Fe$_{3}$Co$_{2}$Pd [P$\bar{3}$m1] was studied in DFT-PBE, where its volume per atom equals 12.4 A^3/atom.
Hf$_{2}$GeSiO$_{8}$ [I$\bar{4}$] was studied in DFT-PBEsol, where its volume per atom equals 9.9 A^3/atom.
Within DFT (LDA), Sc$_{2}$Se$_{3}$ [R$\bar{3}$m] is found to have a volume per atom of 22.6 A^3/atom.
Cd$_{3}$SnTe$_{4}$ [Imma] was studied in DFT-r2SCAN, where its volume per atom equals 29.0 A^3/atom.
As measured, CoZrF6 (Fm-3m) has a volume of 15.93 Å³/atom (diffraction). Within PET-OMat-S (machine-learned potential), cubic CoZrF6 [Fm-3m] is found to have a volume per atom of 16.9 A^3/atom.
Within DFT-PBE, Ca$_{4}$LaCo$_{5}$ [P2$_{1}$/m] is found to have a volume per atom of 22.6 A^3/atom.
Within PET-OMAD-S (machine-learned potential), ordered Cd$_{0.5}$Hg$_{0.5}$Se [R3m] is found to have a volume per atom of 28.5 A^3/atom.
CrNbS$_{2}$Se$_{2}$ [P2/m] (uniaxial [010] strain of +1.2%) was studied in rev-vdW-DF2, where its volume per atom equals 19.7 A^3/atom.